DFT-r2SCAN predicts that B3 aluminium phosphide ((001) biaxial strain, ε = -1.6%) has a lowest optical phonon at the zone centre (negative if imaginary) of 447.0 cm⁻¹. DFT (LDA) predicts that AgI (space group Fm-3m) (remark: without LO-TO splitting) has a top optical phonon of 76 cm-1. Measurements on AgI (P63mc) find a highest zone-centre phonon of 112 cm⁻¹ (nanostructure, Raman scattering). DFT-r2SCAN predicts that ordered In₀.₇₅Ga₀.₂₅P (space group #217) has a volume of 20 Å³/atom. DFT (LDA) gives Si₄C₃Ge (space group #215) (remark: without LO-TO splitting) a top optical phonon of 661 cm-1.